At the optPBE-vdW level, SiH4 in I-43m, No. 217 (-2.4% (111) biaxial strain) (remark: doubtful) shows an electron effective mass of 0.90 electron masses.

At the DFT (PBEsol) level, In4Si3GeO14 in R-3m, No. 166 shows an electron effective mass of 0.25 electron masses.

At the rVV10 level, C7H3F2N in P21/m, No. 11 shows an electron effective mass of 2.29 electron masses.

According to r2SCAN meta-GGA, cubic SrTiO3 in Pm-3m (+3% shear strain between [001] and [110]) has an electron effective mass of 0.61 electron masses. When SrTiO3 (Pm-3m) is measured, the electron mass is 1.5 mₑ (a cyclotron mass, at a low temperature, by quantum oscillations, on electron-doped single crystals).

According to HSE06 hybrid DFT, FrAgSnCl2F4 in C2, No. 5 (+0.8% (001) biaxial strain) has an electron effective mass of 0.58 electron masses.

At the r²SCAN+rVV10 level, C12H12N2Te2 in P-1 (+3% uniaxial strain along [001], other dimensions held) shows an electron effective mass of 1.16 electron masses.

At the GLLB-SC level, Zn5HgS6 in P1, No. 1 shows an electron effective mass of 0.16 electron masses.

According to HSE06+D3, SiCl4 in I-43m has an electron effective mass of 0.63 electron masses.

At the DFT (PBEsol) level, KYbO2 in R-3m, No. 166 shows an electron effective mass of 0.63 electron masses.

According to r2SCAN meta-GGA, Mg2YSbO6 in R3, No. 146 (sheared by +2.4% between the [0001] and [1-100] axes) has an electron effective mass of 0.46 electron masses.

At the SCAN level, 9R perovskite BaSiO3 (-0.75% (0001) biaxial strain) shows an electron effective mass of 0.43 electron masses.

According to r²SCAN+D3(BJ), C6H12N2PdS4 in P-1 (at 4.5 GPa) (remark: doubtful) has an electron effective mass of 2.44 electron masses.

According to TM, RbBaHgBi in F-43m has an electron effective mass of 0.18 electron masses.

According to GLLB-SC, CdCN2 in R-3m, No. 166 (remark: doubtful) has an electron effective mass of 0.74 electron masses.

According to r2SCAN meta-GGA, a two-dimensional crystal of ScAlCl6 (both in-plane lattice constants changed by +0.75%) has an electron effective mass of 2.11 electron masses.

At the r2SCAN meta-GGA level, ε-In2S3 (+1% strain applied along the [11-20] axis) shows an electron effective mass of 0.10 electron masses.

According to DFT (PBEsol), ordered Mg0.125Zn0.875O in Cm, No. 8 has an electron effective mass of 0.17 electron masses.

According to rVV10, oxammite (C2H10N2O5) (P = 2 GPa) has an electron effective mass of 1.68 electron masses.

According to TASK, CdS in R-3m, No. 166 has an electron effective mass of 0.22 electron masses. Experimentally, CdS (wurtzite, P63mc) has an electron mass of 0.208 m_e.

According to r2SCAN meta-GGA, CuAlF4 in P-43m (at 6 GPa) has an electron effective mass of 0.54 electron masses.

According to DFT (PBEsol), Cs2CdPbO4 in P-1, No. 2 has an electron effective mass of 0.33 electron masses.

At the DFT (PBEsol) level, SrCaS2O8 in R-3, No. 148 (+1.6% axial strain along [0001] at fixed cross-section) shows an electron effective mass of 0.49 electron masses.

According to TASK, Rb3NbSeTe3 in R3m has an electron effective mass of 1.35 electron masses.

At the DFT (PBEsol) level, RbGaHf2O6 in P4/mmm, No. 123 (under biaxial strain of +4.5% in the (110) plane, other dimensions fixed) shows an electron effective mass of 0.44 electron masses.